{"compound": "tetragonal HfBa2O4", "space_group": "I4/mmm", "method": "optB88-vdW", "volume [Å³ per atom]": 17}
{"compound": "monoclinic Sn2CdO3", "space_group": "C2/m", "system": "+2.4% uniaxial strain along [010], other dimensions held", "method": "PBEsol", "calculated smallest direct gap [eV]": 1.611}
{"compound": "cubic perovskite TiBaO3", "measured": "a = 4.012 Å (cubic perovskite, above 200 C), density = 6 g/cm³ (cubic perovskite)", "method": "PBE", "lattice constant a [Å]": 4.029, "density [g/cm³]": 5.919, "mean distance to the nearest neighbour [Å]": 2.182, "shortest distance from Ba to its first shell of neighbours [Å]": 2.849, "longest distance from Ba to its first shell of neighbours [Å]": 2.849}
{"compound": "tetragonal ScLaGe", "space_group": "I4/mmm", "method": "PBEsol", "density [g/cm³]": 5.728, "mean distance to the nearest neighbour [Å]": 2.980, "lattice constant a [Å]": 4.306, "lattice constant c [Å]": 16.04, "mean distance from the Ge site to its 9 nearest neighbours [Å]": 3.058}
{"compound": "monoclinic Ti2ZnMgO6", "space_group": "Cm", "method": "MACE-MPA-0 (machine-learned potential)", "formation energy [eV per atom]": -2.8}
{"compound": "orthorhombic TiSi", "space_group": "Cmmm", "system": "-1.2% uniaxial strain along [001]", "method": "PBEsol", "longest distance from Si to its first shell of neighbours [Å]": 2.794, "mean transverse strain [%]": 0.456}
{"compound": "rhombohedral Cu3AgO2", "space_group": "R-3m", "method": "AM05", "bulk modulus [GPa]": 93}
{"compound": "monoclinic SnSi3O8", "space_group": "C2", "method": "rigid-ion Morse (force field)", "shear modulus (Hill average) [GPa]": 21.70, "Young's modulus (Hill average) [GPa]": 37.76}
{"compound": "BN", "system": "sheet, -0.75% biaxial strain in its plane", "method": "PBEsol", "energy relative to the unstrained cell [meV/atom]": 3.635, "mean in-plane stress, positive in tension [N/m]": -2.800}
{"compound": "tetragonal Al8Mn4Lu", "space_group": "I4/mmm", "system": "at 8 GPa", "method": "PBE", "calculated band gap [eV]": 0.0}
{"compound": "rock salt GeS", "space_group": "Fm-3m", "system": "at 2 GPa", "measured": "GeS (Pnma) at ambient pressure: volume = 20.54 Å³/atom (diffraction)", "method": "PBEsol", "volume [Å³ per atom]": 18}
{"compound": "rhombohedral GaBP2", "space_group": "R3m", "method": "r2SCAN+D3(BJ)", "remark": "doubtful: it includes the strain energy of another functional's geometry", "formation energy [eV per atom]": -0.2}
{"compound": "monoclinic SnCl4", "space_group": "P2/c", "method": "PBE+D3(BJ)", "volume [Å³ per atom]": 27}
{"compound": "YbSi", "space_group": "Cmcm", "system": "+1.6% uniaxial strain along [100], other dimensions held", "method": "PBEsol", "remark": "4f levels left out", "calculated band gap [eV]": 0.0}
{"compound": "orthorhombic Ni8PdFe2Mn", "space_group": "Pmmm", "method": "MACE-MPA-0 (machine-learned potential)", "remark": "without LO-TO splitting", "highest zone-center phonon [cm⁻¹]": 259}
{"compound": "rhombohedral Zr2SrBaO6", "space_group": "R3m", "system": "+2.25% biaxial strain in the (0001) plane", "method": "PBE", "calculated band gap [eV]": 3.0}
{"compound": "rhombohedral CuSbTe2", "space_group": "R-3m", "method": "r2SCAN", "density of states within about 0.2 eV of the Fermi level [states/eV per atom]": 0.317}
{"compound": "B2 NiAl", "space_group": "Pm-3m", "method": "PBE", "remark": "without LO-TO splitting", "highest zone-center phonon [cm⁻¹]": 291}
{"compound": "In3GaTe2Se2", "space_group": "P3m1", "system": "+0.5% biaxial strain in the (0001) plane", "method": "PBE+D3(BJ)", "energy relative to the unstrained cell [meV/atom]": 0.300, "mean in-plane stress, positive in tension [GPa]": 0.339}
{"compound": "orthorhombic HgCdSSe", "space_group": "Pmm2", "method": "PBE", "volume [Å³ per atom]": 28}
{"compound": "orthorhombic Al2InSc2N5", "space_group": "Immm", "system": "at 4.5 GPa", "method": "PBEsol", "longest distance from N to its first shell of neighbours [Å]": 2.258, "change in volume [%]": -1.973}
{"compound": "tetragonal Cd2SSe", "space_group": "P4/nmm", "method": "LDA", "remark": "doubtful: it includes the strain energy of another functional's geometry", "formation energy [eV per atom]": -0.5}
{"compound": "CdPbSb2", "space_group": "P-4m2", "system": "at 2 GPa", "method": "PBE", "remark": "doubtful", "density of states within about 0.2 eV of the Fermi level [states/eV per atom]": 0.187}
{"compound": "SnGeS4", "system": "sheet, -2% uniaxial strain in its plane, at right angles to a shortest lattice vector", "method": "WC", "electron affinity [eV]": 5.9}
{"compound": "NaLiPdH4", "space_group": "I-4m2", "method": "PET-OMAD-S (machine-learned potential)", "formation energy [eV per atom]": -0.3}
{"compound": "trigonal Mo7WN8", "space_group": "P3m1", "method": "PBE", "density of states within about 0.4 eV of the Fermi level [states/eV per atom]": 0.404}
{"compound": "rhombohedral Mo3Ti", "space_group": "R-3m", "method": "PET-OMAD-S (machine-learned potential)", "volume [Å³ per atom]": 15}
{"compound": "tetragonal NbVBa2O6", "space_group": "P4/mmm", "system": "+1.5% uniaxial strain along [001], other dimensions held", "method": "MS2", "magnetic moment [μB per atom]": 0.2}
{"compound": "ScAlO3", "space_group": "R3m", "system": "+1% uniaxial strain along [11-20]", "method": "rigid-ion Morse (force field)", "energy relative to the unstrained cell [meV/atom]": 0.699, "uniaxial stress, positive in tension [GPa]": 2.160}
{"compound": "ZrSnPtSe6", "space_group": "R3", "system": "+0.8% biaxial strain in the (0001) plane", "method": "rev-vdW-DF2", "calculated smallest direct gap [eV]": 0.637}
{"compound": "α-Zn3P2", "space_group": "P42/nmc", "system": "-3% uniaxial strain along [110]", "measured": "unstrained Zn3P2 (P42/nmc): volume = 18.59 Å³/atom (diffraction)", "method": "MACE-MPA-0+D3(BJ) (machine-learned potential)", "volume [Å³ per atom]": 18}
{"compound": "B20 MnSi", "space_group": "P213", "system": "+1.6% uniaxial strain along [111]", "measured": "unstrained MnSi (P213): volume = 11.82 Å³/atom (diffraction)", "method": "PBEsol", "volume [Å³ per atom]": 11}